Li$_4$VCO$_6$ (C2); PBE0; largest spin moment on one atom: 0.719 μB
La$_2$FeCoO$_6$ (P$\bar{1}$), [100] axis strained uniaxially by +1.5%; GGA-PBEsol; largest spin moment on one atom: 3.547 μB; energy relative to the unstrained cell: 1.698 meV/atom; uniaxial stress, positive in tension: 3.409 GPa
ZrMo2ReS8 (P3m1); PBE+D3(BJ); largest spin moment on one atom: 0.338 μB
Fe$_4$O$_3$F$_5$ (Amm2); GGA-PBE; largest spin moment on one atom: 3.533 μB
MnHI (P6$_3$/mmc); GGA-PBEsol; largest spin moment on one atom: 4.549 μB
beta-Mn$_2$V$_2$O$_7$ (C2/m), +1% isotropic strain within the (100) plane; GGA-PBE; largest spin moment on one atom: 4.239 μB; energy relative to the unstrained cell: 1.145 meV/atom; mean in-plane stress, positive in tension: 1.579 GPa; vs expt.: unstrained Mn2V2O7 (alpha, triclinic, P-1): ordered moment 5.19 μB (single crystal, for Mn, 4 K, single-crystal neutron diffraction refinement)
CsNiCl$_3$ (P6$_3$/mmc), [0001] axis strained uniaxially by +2.4%; PBEsol+U; largest spin moment on one atom: 1.703 μB; energy relative to the unstrained cell: 2.193 meV/atom; uniaxial stress, positive in tension: 1.317 GPa; vs expt.: unstrained CsNiCl3 (hexagonal, P63/mmc): ordered moment 1 μB (for Ni, 1.6 K)
RbKNi$_2$F$_6$ (P4/mmm); r2SCAN meta-GGA; largest spin moment on one atom: 1.730 μB
CsCrP$_2$Se$_7$ (C2), at 1.5 GPa; HSEsol; largest spin moment on one atom: 3.077 μB
K$_2$FeTe$_2$O$_6$ (C2/m); PBE+U; largest spin moment on one atom: 3.750 μB
RbBe$_3$MnF$_9$ (P$\bar{6}$c2); r2SCAN meta-GGA; largest spin moment on one atom: 4.650 μB
VHf2TaO8 (P2/m); GGA-PBE; largest spin moment on one atom: 1.478 μB
Li$_{10}$Mn$_3$F$_{16}$ (R$\bar{3}$m); PBE+U; largest spin moment on one atom: 4.640 μB
ZnMnTe$_2$ (Pmmm); HSE06 hybrid DFT; largest spin moment on one atom: 4.350 μB
CsLiCoF$_4$ (P4/mmm), at 3 GPa; HSE03; largest spin moment on one atom: 2.576 μB
CuFeV$_4$O$_{12}$ (P$\bar{1}$), [100] axis strained uniaxially by +0.5%; DFT-LDA; largest spin moment on one atom: 3.391 μB; energy relative to the unstrained cell: 0.003 meV/atom; uniaxial stress, positive in tension: 0.158 GPa
Ag4V2O7 (P-3m1); r2SCAN meta-GGA; largest spin moment on one atom: 0.000 μB
GeCr$_3$MnO$_7$ (P6$_3$); r2SCAN meta-GGA; largest spin moment on one atom: 4.260 μB
NaCo3F7 (C2/c); PBE+U; largest spin moment on one atom: 2.810 μB
Fe$_3$NiSi (P2$_1$3); GGA-PBE; largest spin moment on one atom: 2.290 μB
PtFe$_4$O$_5$ (P2/m); r2SCAN meta-GGA; largest spin moment on one atom: 3.680 μB
LiCoSnO$_4$ (Imma); r2SCAN meta-GGA; largest spin moment on one atom: 0.000 μB
MgNiCr$_4$O$_8$ (F$\bar{4}$3m), +3.6% (111) biaxial strain, out-of-plane dimension fixed; GGA-PBE; largest spin moment on one atom: 2.840 μB
Ni$_6$Tl$_4$B (P6$_3$/mmc); GGA-PBE; largest spin moment on one atom: 0.000 μB
Cs2MnNiI6 (P-3m1), -2.4% uniaxial strain along [1-100]; GGA-PBE; largest spin moment on one atom: 4.300 μB; energy relative to the unstrained cell: 1.189 meV/atom; uniaxial stress, positive in tension: -0.383 GPa
Cd$_2$CrO$_4$ (Pbam); r2SCAN meta-GGA; largest spin moment on one atom: 2.140 μB
Cu$_2$CoSnS$_4$ (Fmm2); WC; largest spin moment on one atom: 1.950 μB
LaYCr2O6 (R3); revPBE; largest spin moment on one atom: 2.545 μB
Eu$_4$BC$_4$ (Pbam); PBE+U; largest spin moment on one atom: 6.790 μB
Lu$_3$Sb$_3$V$_2$O$_{14}$ (C2); r2SCAN meta-GGA; largest spin moment on one atom: 2.660 μB
KCuVO3 (C2/c); PBE+U; largest spin moment on one atom: 1.060 μB
Ca$_2$HfVO$_6$ (P4/mmm); GGA-PBEsol (remark: doubtful); largest spin moment on one atom: 0.501 μB